Calculated properties

Y2SnN (space group P63/mmc) was studied in SG4, where its mean atomic volume equals 20.2 Å^3/atom. Within GGA-PBEsol, ordered In0.5Al0.25Ga0.25Se (space group P1) (-1.6% biaxial strain in the (010) plane) is found to have a mean atomic volume of 25.3 Å^3/atom. Mg2PdAl (space group P4/mmm) was studied in r²SCAN, where its mean atomic volume equals 16.8 Å^3/atom. wurtz-stannite MgCu2SiS4 (-0.5% biaxial strain in the (001) plane) was studied in SevenNet-l3i5 (machine-learned potential), where its mean atomic volume equals 18.9 Å^3/atom. Experiment gives unstrained MgCu2SiS4 (Pmn21) a volume of 18.83 Å³/atom (293 K, diffraction). PbSeS (space group P2/m) was studied in GGA-PBEsol, where its mean atomic volume equals 28.8 Å^3/atom. Within SevenNet-0 (machine-learned potential), NbWMo4 (space group Cmmm) is found to have a mean atomic volume of 16.4 Å^3/atom. Within PET-OMAD-S (machine-learned potential), In6AsSb5 (space group Pmm2) is found to have a mean atomic volume of 33.5 Å^3/atom. Within LAK, PbSrTi2O6 (space group P4/mmm) (at 6 GPa) is found to have a mean atomic volume of 12.1 Å^3/atom. Li4HfS4 (space group I-42m) was studied in HSE, where its mean atomic volume equals 21.8 Å^3/atom. Within SevenNet-0 (machine-learned potential), TaCoGe2 (space group P4/nmm) is found to have a mean atomic volume of 14.9 Å^3/atom. Within HSE, ordered Pb2CdTe2.5Se0.5 (space group C2/m) (-3% biaxial strain in the (001) plane) is found to have a mean atomic volume of 30.7 Å^3/atom. Within rev-vdW-DF2, β-stannous selenide is found to have a mean atomic volume of 26.8 Å^3/atom. As measured, SnSe (Fm-3m) has a volume of 27.27 Å³/atom (diffraction). RuSn8 (space group P-62m) was studied in AM05, where its mean atomic volume equals 24.7 Å^3/atom. Ga2AsBi (space group I-42d) was studied in SOGGA11-X (remark: doubtful: the cell isn't fully relaxed), where its mean atomic volume equals 26.9 Å^3/atom. Al5NPAs3 (space group Imm2) was studied in r²SCAN, where its mean atomic volume equals 19.2 Å^3/atom. Within PET-OMAD-S (machine-learned potential), Zr5Ta (space group P-62m) is found to have a mean atomic volume of 21.5 Å^3/atom. Ga3NAs2 (space group P3m1) was studied in PET-MAD-S 1.6 (machine-learned potential), where its mean atomic volume equals 18.8 Å^3/atom. CoNi7Si2Ge2 (space group Pm) was studied in PET-OMat-S (machine-learned potential), where its mean atomic volume equals 11.4 Å^3/atom. Ti5Co2 (space group C2/c) (at 10 GPa) was studied in HSE (remark: doubtful: the cell's symmetry or starting geometry may have kept it from a lower structure), where its mean atomic volume equals 14.2 Å^3/atom. MgPtNiIn (space group F-43m) (-1% uniaxial strain along [111]) was studied in PET-OMAD-S (machine-learned potential), where its mean atomic volume equals 15.3 Å^3/atom. Within r²SCAN, Cd4ZnSe3STe (space group C2) (Imm2 order with 20% unlike pairs) is found to have a mean atomic volume of 28.0 Å^3/atom. Within GGA-PBEsol, AuCu2GeTe4 (space group Ama2) is found to have a mean atomic volume of 27.1 Å^3/atom. ScN (scandium(III) nitride) (space group P-6m2) was studied in SevenNet-l3i5 (machine-learned potential), where its mean atomic volume equals 11.8 Å^3/atom. When ScN (Fm-3m) is measured, the volume is 11.39 Å³/atom (diffraction). Within SevenNet-0 (machine-learned potential), MgAg5 (space group C2/m) is found to have a mean atomic volume of 18.1 Å^3/atom. Y3Ge7 (space group Cmmm) (+1.2% biaxial strain in the (001) plane) was studied in GGA-PBEsol, where its mean atomic volume equals 20.2 Å^3/atom. Within HSE12s, HfPd2In (space group P4/mmm) is found to have a mean atomic volume of 18.2 Å^3/atom. Within MACE-MPA-0 (machine-learned potential), Y2PbSi (space group Amm2) is found to have a mean atomic volume of 25.8 Å^3/atom. chalcopyrite copper aluminium disulphide (-0.5% biaxial strain in the (001) plane) was studied in GGA-PBEsol, where its mean atomic volume equals 18.0 Å^3/atom. When unstrained CuAlS2 (I-42d) is measured, the volume is 18.57 Å³/atom (diffraction). Within HSE, CaCoGe (space group P4/nmm) (at 3 GPa) is found to have a mean atomic volume of 18.0 Å^3/atom. Sb4As2SeS2 (space group P1) (Cm order) was studied in PET-OMAD-S (machine-learned potential), where its mean atomic volume equals 26.6 Å^3/atom. Within HSE, KYIn2Cl6 (space group R3) (R3 order with 70% unlike pairs) (remark: doubtful: it relaxed to a cell whose proportions differ from the given one's by over 8%) is found to have a mean atomic volume of 34.4 Å^3/atom. BaSr2Ag4 (space group Immm) was studied in r²SCAN, where its mean atomic volume equals 30.9 Å^3/atom.